Calculations on InGa$_2$N$_3$ (I$\bar{4}$m2) with PBEsol yield a volume of 13 Å³/atom.

Measurements on unstrained CuI (F-43m) find a highest zone-centre phonon of 126 cm⁻¹ (300 K, inelastic neutron scattering). With LDA, we obtain for tetragonal CuI (-1% uniaxial strain along [110]) (remark: without LO-TO splitting) a top optical phonon of 182 cm-1.

With LDA, we obtain for RbGeI$_3$ (Pm$\bar{3}$m) an energy of formation of -1.2 eV/atom.

Calculations on TaVN$_2$ (P$\bar{6}$m2) (P-6m2 order with 100% unlike pairs) with PBEsol yield a volume of 11 Å³/atom.

When PbTiO3 (tetragonal perovskite, P4mm) is measured, the highest zone-centre phonon is 626.8 cm⁻¹ (ceramic, 300 K, unpolarised Raman). Calculations on cubic PbTiO$_3$ (Pm$\bar{3}$m) with PBE (remark: without LO-TO splitting) yield a top optical phonon of 464 cm-1.

With PET-OMAD-S (machine-learned potential), we obtain for ZrCd$_2$ (I4/mmm) (+1.5% biaxial strain in the (001) plane) (remark: without LO-TO splitting) a top optical phonon of 160 cm-1.

Calculations on a nanosheet of SnSeS with RPBE yield an electron affinity of 5.2 eV.

With PBEsol, we obtain for Li$_2$InGa$_2$As (P3m1) a lattice constant a of 4.385 Å, a lattice constant c of 6.885 Å, a density of 4.968 g/cm³ and a mean distance to the nearest neighbour of 2.695 Å.

Calculations on Mg$_2$Cd$_2$SeTe$_3$ (Fmm2) with WC yield a mean electron mass of 0.12 m_e.

With AM05, we obtain for ZnIn$_2$O$_4$ (I4/mmm) a density of states within about 0.2 eV of the Fermi level of 0.089 states/eV per atom.

Calculations on Mg$_5$Cd$_3$S$_8$ (P$\bar{4}$) (+1% uniaxial strain along [100]) with HSE06@PBE yield a calculated smallest direct gap of 3.459 eV.

With PET-OMat-S (machine-learned potential), we obtain for Mg$_3$Zn$_5$S$_7$Se (P3m1) (+1% biaxial strain in the (11-20) plane) a volume of 22 Å³/atom.

With PBE+U, we obtain for Gd$_2$RuNi$_2$B$_6$ (Cmmm) a lattice constant a of 8.055 Å, a lattice constant b of 8.645 Å and a lattice constant c of 3.515 Å.

Calculations on W$_2$Mo$_2$Ge$_3$Si$_5$ (Pm) (+1% uniaxial strain along [010]) with LDA (remark: doubtful: the average over energy may be far from the value at the Fermi level itself, and can even change the other way) yield a density of states within about 0.4 eV of the Fermi level of 0.172 states/eV per atom.

With WC, we obtain for Cs$_2$InPBr$_6$ (P4/mmm) (remark: doubtful: it includes the strain energy of another functional's geometry) an energy of formation of -1.2 eV/atom.

Calculations on InAlP$_2$ (R3m) (-1.2% uniaxial strain along [11-20]) with r2SCAN yield a hole mass (harmonic mean over directions) of 0.298 m_e, an energy relative to the unstrained cell of 1.167 meV/atom and a uniaxial stress, positive in tension of -1.356 GPa.

Calculations on ZrTa2C3 (P2/m) with PBE (remark: doubtful: it includes the strain energy of another functional's geometry) yield an energy of formation of -0.8 eV/atom.

Calculations on PbHgZn$_2$Te$_4$ (Cm) (on the lattice of CdHgZn2Te4) with PBEsol (remark: doubtful) yield a density of states within about 0.2 eV of the Fermi level of 0.083 states/eV per atom.

In the lab, Ba2YNbO6 (Fm-3m) shows a band gap of 3.8 eV (powder, diffuse reflectance). Calculations on Ba$_2$YNbO$_6$ (Fm$\bar{3}$m) with HSE06@PBE yield a calculated band gap of 4.9 eV.

Calculations on V$_2$TaMoO$_8$ (Cmmm) (-0.75% uniaxial strain along [100]) with SevenNet-l3i5 (machine-learned potential) yield a volume of 11 Å³/atom.

Calculations on In$_2$AgSn (P4/mmm) (on the lattice of In2CuSn) with PBE yield a mean distance to the nearest neighbour of 3.036 Å and a mean distance from the Ag site to its 12 nearest neighbours of 3.057 Å.

Calculations on L10 NiCu (+4.5% biaxial strain in the (100) plane) with EAM (force field) yield a volume of 12 Å³/atom.

When unstrained ScAlO3 (Pnma) is measured, the volume is 9.30 Å³/atom (283 K, diffraction). With PBEsol, we obtain for ScAlO$_3$ (R32) (-1% uniaxial strain along [0001]) a volume of 10 Å³/atom.

With PET-OMat-S (machine-learned potential), we obtain for Cd$_8$S$_3$Te$_5$ (P3m1) (+1% uniaxial strain along [0001]) a volume of 32 Å³/atom.